Computed values

As measured, EuMnO3 (Pnma) has a = 5.866, b = 7.448, c = 5.34 Å (diffraction, on the paper's own axes). When perovskite europium manganite is calculated with r2SCAN+U, the unit cell dimension a is 5.463 Å, the unit-cell edge length b is 7.689 Å and the length of lattice vector c is 5.417 Å. Experiment gives AgBr (Fm-3m) a = 5.78 Å (cubic). We ran B3LYP on rocksalt silver monobromide and found that its unit cell dimension a is 5.966 Å. Experimentally, EuBa2SbO6 (Fm-3m) has a = 8.489 Å. When cubic EuBa2SbO6 (Fm-3m, #225) is calculated with DFT (PBEsol), the unit cell dimension a is 8.477 Å. In the lab, FeWO4 (P2/c) shows a = 4.742, b = 5.716, c = 4.971 Å (single crystal, 300 K, single-crystal XRD, on the paper's own axes). We ran LAK on wolframite-type ferrous tungstate and found that its unit cell dimension a is 4.747 Å, its unit-cell edge length b is 5.752 Å, its length of lattice vector c is 5.011 Å and its interaxial angle β is 89.68 degrees.